First-principles data

According to DFT (PBEsol), Zr2Ta2Cu (I4/mmm) has a density of states within about 0.2 eV of the Fermi level of 1.163 states/eV per atom, a shear modulus (Hill average) of 44.92 GPa, a Young's modulus (Hill average) of 121.8 GPa, an elastic constant C11 of 207.8 GPa, an elastic constant C12 of 115.8 GPa and an elastic constant C13 of 120.0 GPa.
According to GAM, V2Sn (I4/mmm) (+2% (100) biaxial strain) has a density of states within about 0.2 eV of the Fermi level of 0.713 states/eV per atom, a mean Fermi velocity of 3.257 10⁵ m/s, an energy relative to the unstrained cell of 9.184 meV/atom and a mean in-plane stress, positive in tension of 5.046 GPa.
At the DSH level, Ga3Al2As5 (I-4m2) shows a theoretical smallest direct gap of 2.008 eV. Measurements on Al0.40Ga0.60As (alloy, F-43m) find a band gap of 1.92 eV (film, 296 K, band-edge photoluminescence peak energy, composition by AES).
At the DFT (r2SCAN) level, NaHgSbTe4 (I-4) (remark: without LO-TO splitting) shows a highest zone-center phonon of 196 cm⁻¹.
According to hybrid DFT (HSE06), FeGe2 (P4_2/mnm) has a theoretical band gap of 0.6 eV. In experiments on FeGe2 (I4/mcm), the band gap is 0 eV (metallic, no gap).
According to PBEsol+U, Hf2Ti2O (P4/mmm) has a density of states within about 0.2 eV of the Fermi level of 0.715 states/eV per atom.
At the DFT (PBEsol) level, V3Mo5 (P4/mmm) shows a theoretical band gap of 0.0 eV.
At the DFT (PBEsol) level, BaW2Se6 (C2/m) shows an elastic Debye temperature of 165.9 K.
According to HSE12, LaCuTe (P-6m2) (remark: without LO-TO splitting) has a highest zone-center phonon of 197 cm⁻¹.
According to optPBE-vdW, Lu2BiTe (C2/m) has a density of states within about 0.4 eV of the Fermi level of 0.449 states/eV per atom.
According to DFT (r2SCAN), V4ZnC2S (P-6m2) has a resistivity from phonons at 300 K (in the basal plane) of 49.04 μΩ cm, a resistivity from phonons at 300 K (along c) of 55.43 μΩ cm, an electron-phonon coupling constant λ of 0.498 and an electrons' mean free path at 300 K of 2.907 nm.
According to DFT (PBEsol), 2H-Ag (+1% (11-20) biaxial strain) (remark: without LO-TO splitting) has a highest zone-center phonon of 164 cm⁻¹.